DFT results

[mBEEF] intermetallic Y2CuGa (110) surface [#123], 7.3 Å film: work function φ = 3.51 eV
[r2SCAN meta-GGA] yttrium aluminum silicide (YAlSi), slab cut parallel to the (110) plane, about 7 Å thick (on the ordered crystal's own axes), with Cd for the outermost Al: work function φ = 3.95 eV
[DFT (PBEsol)] intermetallic Y4Ag2ZnAl (10-10) surface [#166], 4.4 Å film: work function φ = 3.26 eV
[DFT (PBEsol)] tantalum niobium germanide (TaNb2Ge2) [#127], (100) surface plane, 6.8 Å film: work function φ = 4.37 eV
[DFT (PBEsol)] intermetallic Sc3Pd2Ni (10-10) surface [#164], 3.9 Å film (remark: doubtful: this method may have relaxed the cell to another structure than the given one): work function φ = 3.11 eV
[r2SCAN meta-GGA] intermetallic Ta5W2 (0001) surface [#166], 19.5 Å film: work function φ = 3.68 eV
[r2SCAN+rVV10] cobalt nickel arsenide (CoNiAs) [#216], (110) surface plane, 9.5 Å film: work function φ = 4.81 eV
[r2SCAN meta-GGA] perovskite SrIrO3 (100) surface, 5.6 Å film: work function φ = 4.45 eV [observed: SrIrO3 (orthorhombic perovskite, Pnma): work function 5.3 eV (film, XPS secondary electron cut-off)]